Formula & Space group & Method & Remark & Computed band gap [eV] & expt. \\
\hline
Al2Ba6O9 & I4/m, No. 87 & HSE06 & - & 4.1 & - \\
defect chalcopyrite magnesium gallium selenide & - & HSE06 & - & 2.9 & band gap = 2.96 eV (defect chalcopyrite-like, tetragonal, powder, 300 K, UV-Vis-NIR diffuse reflectance) \\
W2NaCs3S8 & P-3m1, No. 164 & HSE06+D3 & - & 2.9 & - \\
Co5Ta4Sb5 & I-4, No. 82 & HSE06 & - & 1.5 & - \\
bismuth(III) arsenate (BiAsO4) & P21/m, No. 11 & HSE06 & - & 5.1 & - \\
TiAl6NiO12 & R3c, No. 161 & HSE06 & - & 4.3 & - \\
SrTm2Se4 & Pnma & HSE06 & 4f levels left out & 2.2 & - \\
AlZn3 & P63/mmc, No. 194 & r2SCAN+rVV10 & - & 0.0 & - \\
In2HgCu2S5 & Cm, No. 8 & HSE06 & - & 0.8 & - \\
Yb2Si5N8 & Pmn21 & HSE06 & - & 2.4 & - \\
SnAl2MgSb4 & I-4, No. 82 & G0W0 with spin-orbit coupling & - & 0.8 & - \\
HfLu2CaSe6 & C2/m, No. 12 & HSE06 & - & 2.0 & - \\
ScBO & R-3m & r2SCAN & - & 0.0 & - \\
AgFeS2 & Pna21 & HSE06 & - & 1.8 & AgFeS2 (I-42d): band gap = 0.88 eV (nanostructure, optical measurements on nanowire ensembles) \\
CuK17C18O18N18 & C2, No. 5 & HSE06 & - & 5.2 & - \\
sodium pentafluoroorthotellurate (NaTeOF5) & P1, No. 1 & HSE06 & - & 4.8 & - \\
TmNa3Si2O7 & P63, No. 173 & HSE06 & 4f levels left out & 5.7 & - \\
zinc tetracyanonickelate(II) (ZnNi(CN)4) & P42/mcm, No. 132 & HSEsol & - & 5.2 & - \\
Ti2Al4C5 & R-3m & HSE06 & - & 0.0 & - \\
Ni2Ca3GeSi3O15 & C2/c, No. 15 & HSE06 & - & 1.8 & - \\
Zn10CuTlS12 & P3, No. 143 & r2SCANh & - & 1.7 & - \\
tantalum trisulphide (TaS3) & P21/m, No. 11 & r2SCAN+rVV10 & - & 0.3 & TaS3 (orthorhombic, C2221): band gap = 0.11 eV (charge-density-wave (Peierls) gap 2Δ, below the Peierls transition, magnetic susceptibility vs temperature) \\
Si3As2O9 & I-43m & DD-r2SCANH with spin-orbit coupling & - & 7.3 & - \\
PdHoSb & F-43m, No. 216 & HSE06 & 4f levels left out & 0.4 & - \\